First-principles data

[PBEsol+D3(BJ)] Na4SiGeO6 in Cm, #8 (remark: doubtful: it includes the strain energy of another functional's geometry): formation energy per atom = -2.16 eV per atom
[DFT-PBEsol] Cs2NF(100) surface in Imm2, #44, 3.7 Å slab (remark: doubtful): vacuum work function = 4.09 eV
[AM05] Pt4Pd2Si3 in Amm2, #38: electronic density of states near the Fermi level (within about 0.4 eV) = 0.211 states/eV per atom
[PBE+D3(BJ)] Zr2HfSnTe8 in P2/m, #10: cell length a = 6.492 Å, cell length b = 7.992 Å, c = 6.900 Å, ρ = 6.960 g/cm3, average nearest-neighbor distance = 2.880 Å, conventional unit cell angle β = 90.17 degrees
[r2SCAN+D3(BJ)] Hf4Zr3TiS16 in P-3m1, #164: formation energy per atom = -1.84 eV per atom
[DFT (LDA)] Ga2Al3AsSb4 in Imm2, #44 (remark: doubtful: it includes the strain energy of another functional's geometry): formation energy per atom = -0.17 eV per atom
[MACE-MPA-0 (machine-learned potential)] NaLaZr2O6 in Cmmm: formation energy per atom = -3.24 eV per atom
[DFT-PBEsol] BiSbSe3 in Cc: cell length a = 10.50 Å, cell length b = 7.449 Å, c = 7.257 Å, ρ = 7.001 g/cm3, average nearest-neighbor distance = 2.717 Å, conventional unit cell angle β = 108.3 degrees
[PW91] AuGa, thin film exposing the (001) face, thickness ~13 Å, Sn replacing the outermost Ga atoms: electronic density of states near the Fermi level (within about 0.2 eV) = 0.440 states/eV per atom
[DFT (LDA)] Sn3SeTe2 in P-3m1, #164: computed highest occupied to lowest unoccupied eigenvalue gap = 0.000 eV
[DFT-PBEsol] Si3CGe2(100) surface in I-4m2, #119, 3.7 Å thick hydrogen-passivated film: surface formation energy with respect to the bulk and H2 molecules = -0.092 J/m²
[DFT-HSE06] zinc-blende ZnS(110) surface, 11.4 Å slab: electron affinity χ = 3.11 eV; vs measured: electron affinity = 3.8 eV ((110) face, photoemission ionisation energy minus band gap)